DFT results

Formula; Symmetry; System; Theory; Remark; Valence band maximum below the vacuum level [eV]; experimental value
ordered Sn₀.₅Ge₀.₅; R3̄m; (112̄0) surface, d_slab = 6.4 Å, hydrogen termination; PBE; -; 4.6; -
t-HfO₂; -; (100) surface, thickness t = 19.5 Å; PW91; -; 5.5; -
In₂S₃; R3̄m; isolated sheet, 2L; HSE06; -; 7.4; -
rhombohedral Sb2Se3; R-3m; sheet, 3 layers; PBE+D3; -; 5.1; Sb2Se3 (orthorhombic, Pbnm setting, Pnma): ionisation energy = 5.13 eV ((100) face, XPS valence band edge and secondary electron cut-off)
Sc5AlN6; P31m; (10-10) surface, 5.4 Å film; r²SCAN; -; 3.1; -
TiSiO₄; Pmn2₁; (100) surface, thickness t = 4.2 Å; PBE; -; 6.6; -
CuPt-ordered In₀.₅Ga₀.₅Sb; -; (112̄0) surface, thickness t = 4.5 Å; PBEsol; -; 4.8; -
Ga2TeSe; R3m; sheet, 3 layers; r²SCAN+D3(BJ); doubtful; 4.6; -